1. chalcopyrite-type zinc tin antimonide, under biaxial strain of +1.2% in the (001) plane: HSE calculated band gap 0.34 eV; vs expt.: unstrained ZnSnSb2 (I-42d): band gap 0.4 eV
2. monoclinic sodium diselenide (C2/m): B1WC calculated band gap 1.74 eV
3. hexagonal TiZn2 (P-62m), at the lattice parameters of ScZn2: r²SCAN calculated band gap 0.00 eV
4. orthorhombic La3Y3Hg3Mg2Al (Imm2): HSE calculated band gap 0.00 eV